Computed values

We ran r²SCAN+D4 on Mg3Zn2CdS3Se3 (P31m) and found that its V/N is 23.4 Å³/atom. We ran rVV10 on MnCl3 (R3) and found that its V/N is 22.7 Å³/atom. When Ta2MoC3 (I4/mmm) is calculated with DFT-PBE, the V/N is 11.0 Å³/atom. We ran DFT (r2SCAN) on tetragonal RbH2PO4 and found that its V/N is 13.0 Å³/atom. Experimentally, RbH2PO4 (Fdd2) has a volume of 13.04 Å³/atom (diffraction). When LiScF4 (R-3m) (at 6 gigapascals) is calculated with PET-MAD-S 1.6 (machine-learned potential), the V/N is 10.2 Å³/atom. When B2 RhAl is calculated with PET-MAD-S 1.6 (machine-learned potential), the V/N is 13.2 Å³/atom. When Zn2InAs (P6_3/mmc) (at 2 gigapascals) is calculated with PET-MAD-S 1.6 (machine-learned potential), the V/N is 19.7 Å³/atom. When InWO3 (Pm-3m) (+1.5% uniaxial strain parallel to [001]) is calculated with PBE+rVV10L, the V/N is 12.9 Å³/atom. When 21R-SiC (R3m) (+1.5% uniaxial strain parallel to [0001]) is calculated with non-SCC DFTB (tight binding), the V/N is 10.7 Å³/atom. Experimentally, unstrained SiC (P3m1) has a volume of 10.34 Å³/atom (diffraction). When B11 TiCu (at 4 gigapascals) is calculated with DFT-PBEsol, the V/N is 13.5 Å³/atom. Experimentally, TiCu (P4/nmm) at ambient pressure has a volume of 14.22 Å³/atom (diffraction). We ran rVV10 on Mo2S2SeTe (P3m1) (+1% biaxial strain in the (0001) plane) and found that its V/N is 21.4 Å³/atom. We ran PET-OMat-S (machine-learned potential) on MgLa2WO6 (R-3) (biaxial ε_∥ = +3.6%, (11-20) plane) and found that its V/N is 13.4 Å³/atom. When InAl3B2N6 (Cm) is calculated with DFT (LDA), the V/N is 11.4 Å³/atom. When NbWS2Se2 (P-6m2) (+2% biaxial strain in the (0001) plane) is calculated with PBE+D3(BJ), the V/N is 19.8 Å³/atom. We ran DFT-PBE on ZrTiO4 (I41/amd) (+0.5% biaxial strain in the (100) plane) and found that its V/N is 12.6 Å³/atom. When Mn2PtNi9 (P4/mmm) is calculated with DFT-PBEsol, the V/N is 11.1 Å³/atom.